Calculated properties

orthorhombic Ni1 P1 Sc1 [Pnma, orthorhombic] was studied in GGA-PBE, where its largest spin moment on one atom equals 0.000 μB.

Within r2SCAN meta-GGA, orthorhombic Mo1 O4 Si1 [Cmmm, orthorhombic] is found to have a net moment of 0.00 μB/atom.

Within revPBE, hexagonal Au1 Co1 In1 [P6_3/mmc, hexagonal] is found to have a density of states within about 0.2 eV of the Fermi level of 0.970 states/eV per atom, a spin polarisation near the Fermi level of -54.86 % and a largest spin moment on one atom of 0.903 μB.

Within PET-OMat-S (machine-learned potential), tetragonal Hf8 N5 [P-4m2, tetragonal] is found to have a bulk modulus of 196 GPa.

Within r2SCAN meta-GGA, marcasite-type RuAs2 [Pnnm, orthorhombic] ((001)-plane biaxial strain: +1%) is found to have a volume of 17.1 Å³/atom. In experiments on unstrained RuAs2 (Pnnm), the volume is 16.61 Å³/atom (diffraction).

tetragonal Ag1 As1 Sn1 [P4_2/mmc, tetragonal] was studied in GGA-PBEsol, where its volume equals 25.5 Å³/atom.

orthorhombic SrZrO3 [Pnma, orthorhombic] was studied in GGA-PBEsol, where its lattice constant a equals 5.821 Å, its lattice constant b equals 8.172 Å, its lattice constant c equals 5.766 Å, its density equals 5.493 g/cm³, its mean distance to the nearest neighbour equals 2.176 Å and its shortest distance from Zr to another atom equals 2.094 Å. In the lab, it shows a = 5.804, b = 8.213, c = 5.808 Å (powder X-ray diffraction, on the paper's own axes) and a density of 5.46 g/cm³ (orthorhombic-I perovskite, 298 K, theoretical density).

monoclinic Ag2 Bi1 O3 [Pc, monoclinic] ([100]–[010] shear strain: +2.25%) was studied in r2SCAN meta-GGA, where its mean electron mass equals 1.80 m_e.

alpha-Si3N4 was studied in RPBE, where its calculated band gap equals 4.77 eV. Experiment gives Si3N4 (P31c) an optical gap of 5.6 eV (powder, diffuse reflectance edge).

monoclinic ordered Sn0.75Ge0.25O [Cm, monoclinic] (at 8 gigapascals) was studied in rev-vdW-DF2 (remark: doubtful), where its shortest distance from Ge to its first shell of neighbours equals 1.929 Å.

Within DFT-LDA, cubic BaTiO3 [Pm-3m, cubic] (under uniaxial strain of +1% in the [001] direction) is found to have a volume of 12.4 Å³/atom. Experiment gives unstrained BaTiO3 (Pm-3m) a volume of 12.86 Å³/atom (diffraction).

orthorhombic Mg2 Na4 S3 Se1 [Fmm2, orthorhombic] (under uniaxial strain of +1.5% in the [010] direction) was studied in PET-OMat-S (machine-learned potential), where its energy relative to the unstrained cell equals 0.674 meV/atom and its uniaxial stress, positive in tension equals 0.576 GPa.

RuPdZnPb [P4mm] (+1.6% biaxial strain in the (001) plane, other dimensions held) was studied in GGA-PBEsol, where its lowest optical phonon at the zone centre (negative if imaginary) equals 77.55 cm⁻¹.

Within GGA-PBEsol, FeB-type TiSi ((001)-plane biaxial strain: +2%) is found to have a lattice constant a of 6.584 Å, a lattice constant b of 3.694 Å, a lattice constant c of 4.915 Å, a density of 4.221 g/cm³, a mean distance to the nearest neighbour of 2.481 Å and a shortest distance from Si to its first shell of neighbours of 2.417 Å. As measured, TiSi (Pnma) has a = 6.55, b = 3.64, c = 4.99 Å (published cell of synthetic TiSi, on the paper's own axes). As measured, unstrained TiSi (orthorhombic, Pnma) has a density of 4.34 g/cm³ (printed as specific gravity).

PtCoOSe [R3m] (-3% uniaxial strain along [11-20]) was studied in GGA-PBE, where its volume equals 14.0 Å³/atom.

zinc-blende HgSe [F-43m] (+1.5% biaxial strain in the (001) plane) was studied in r2SCAN meta-GGA, where its energy relative to the unstrained cell equals 1.307 meV/atom and its mean in-plane stress, positive in tension equals 0.497 GPa.

Within DFT-LDA, Ni is found to have an elastic Debye temperature of 526.2 K. In the lab, it shows a Debye temperature of 450 K (face-centered cubic, calorimetric, low-temperature specific heat).

Within GGA-PBEsol, orthorhombic Nb1 O5 Ta1 [Pmm2, orthorhombic] ([100]–[001] shear strain: +1.12%) is found to have an energy relative to the unstrained cell of 0.303 meV/atom and a shear stress of 0.642 GPa.

cubic Br6 Rb2 W1 [Fm-3m, cubic] was studied in GGA-PBEsol, where its density of states within about 0.2 eV of the Fermi level equals 1.088 states/eV per atom, its shear modulus (Hill average) equals 7.78 GPa, its Young's modulus (Hill average) equals 19.89 GPa, its elastic constant C11 equals 21.90 GPa, its elastic constant C12 equals 11.58 GPa and its elastic constant C44 equals 10.24 GPa.

Within GGA-PBE, hexagonal Mn1 Se1 [P6_3/mmc, hexagonal] (under biaxial strain of +3.6% in the (11-20) plane, other dimensions fixed) (remark: not the ground state) is found to have a density of states within about 0.2 eV of the Fermi level of 0.607 states/eV per atom, a mean Fermi velocity of 4.138 10⁵ m/s, a spin polarisation near the Fermi level of 9.65 % and a largest spin moment on one atom of 3.883 μB.

hexagonal Ga1 In2 O6 Y1 [P-6m2, hexagonal] was studied in MACE-MPA-0 (machine-learned potential) (remark: without LO-TO splitting), where its top optical phonon equals 647 cm-1.

Within PET-OMat-S (machine-learned potential), orthorhombic Fe6 Mn1 Pt1 [Cmmm, orthorhombic] is found to have an energy of formation of 0.00 eV/atom.

rhombohedral Al3 As3 Ga2 P2 [R3m, rhombohedral] was studied in GFN1-xTB (tight binding) (remark: without LO-TO splitting), where its top optical phonon equals 415 cm-1.

tetragonal Cl1 Cs1 H1 K1 [P4mm, tetragonal] (under uniaxial strain of +2.4% in the [001] direction) was studied in SevenNet-l3i5 (machine-learned potential), where its energy relative to the unstrained cell equals 0.975 meV/atom and its uniaxial stress, positive in tension equals 0.340 GPa.